First-principles data

TiWO₄ (Cmmm), 1/1 SL
functional: SevenNet-0 (machine-learned potential)
remark: doubtful: it relaxed to a cell whose proportions differ from the given one's by over 8%
volume: 11.6 Å³/atom

In2PSb (P-4m2)
functional: PET-MAD-S 1.6 (machine-learned potential)
elastic constant C44: 32.03 GPa
highest zone-centre vibration of the computed cell: 279.4 cm⁻¹
Poisson's ratio (Hill average): 0.299
Vickers hardness (empirical estimate): 3.683 GPa
longitudinal speed of sound in a polycrystal: 4.012 km/s
transverse speed of sound in a polycrystal: 2.149 km/s

CoNiSi₂Ge₂ (R-3m), 4/4 SL
functional: MACE-MPA-0 (machine-learned potential)
elastic constant C44: 48.36 GPa
Poisson's ratio (Hill average): 0.349
longitudinal speed of sound in a polycrystal: 5.899 km/s
transverse speed of sound in a polycrystal: 2.842 km/s
elastic Debye temperature: 391.8 K

Mg₂RbAgF₆ (P4/mmm), 2/2 SL
functional: DFT (PBE)
remark: doubtful
hole mass (harmonic mean over directions): 3.323 m_e

Ca₃Pb (Pm-3m)
functional: DFT (PBEsol)
formation energy: -0.42 eV/atom

MnFe₃Ni₃Co (Pmm2), 2/2 SL
functional: DFT-LDA
density of states within about 0.4 eV of the Fermi level: 1.389 states/eV per atom
spin polarisation near the Fermi level: -19.49 %
largest spin moment on one atom: 2.672 μB

SnPbGe₂P₂As₂ (Cm), 2/2 SL
functional: DFT (PBE)
density of states within about 0.4 eV of the Fermi level: 0.328 states/eV per atom

ordered Hf₀.₅Ti₀.₅Ge (Amm2)
functional: vdW-DF2
remark: doubtful: this method may have relaxed the cell to another structure than the given one
formation energy: -0.23 eV/atom

TiTe₂, freestanding sheet
functional: PBE+D3(BJ)
formation energy: -0.55 eV/atom

CdCl₂, freestanding sheet, 2L, θ = 180°, Cl atop Cl
functional: PBE+D3(BJ)
binding energy of the two layers: 0.120 J/m²

ZrSSe, sheet, two layers, turned 180°, S over Se
functional: DFT-LDA
remark: doubtful
ionization energy: 6.01 eV

ZrNbHfCN₂ (Pmmn), 2/2 SL
functional: PET-OMat-S (machine-learned potential)
bulk modulus: 249 GPa

Pb₃CdTe₄ (C2/m)
functional: r2SCAN meta-GGA
mean distance from Te to its 6 nearest neighbours: 3.215 Å

InTe, freestanding sheet, bilayer, parallel stacking, Te over In
functional: PBE+D3(BJ)
electron affinity: 4.02 eV

Cd₂BiCl (P-6m2)
functional: PW91
remark: doubtful
density of states within about 0.4 eV of the Fermi level: 0.250 states/eV per atom

InGaTe2, sheet, two layers, parallel, Te over a hollow
functional: rev-vdW-DF2
binding energy of the two layers: 0.242 J/m²

NiTa₂ (Fm-3m)
functional: DFT (PBEsol)
volume: 16.9 Å³/atom
experiment: NiTa2 (I4/mcm): volume = 15.69 Å³/atom (diffraction)

B2 LiMg
functional: vdW-DF
bulk modulus: 25 GPa

MoTe₂, freestanding sheet, 2L, parallel orientation, Te eclipsing Te
functional: HSE06 hybrid DFT
calculated band gap: 1.58 eV

Bi₂S₃, freestanding sheet, 2L, parallel orientation, S eclipsing S
functional: LDA (VWN)
calculated smallest direct gap: 1.030 eV

GaInO₃ (Cm)
functional: DFT (PBEsol)
volume: 12.0 Å³/atom
experiment: GaInO3 (P63/mmc): volume = 11.42 Å³/atom (diffraction)

HfMgZn₄ (Pmma), 2/2 SL
functional: PET-MAD-S 1.6 (machine-learned potential)
bulk modulus: 87 GPa

InSe, freestanding sheet, bilayer, parallel stacking, Se above a hollow site
functional: HSE06 hybrid DFT
calculated band gap: 1.75 eV

NbWSeSTe₂ (P3m1), 2/2 SL
functional: DFT (PBE)
remark: doubtful
density of states within about 0.4 eV of the Fermi level: 0.466 states/eV per atom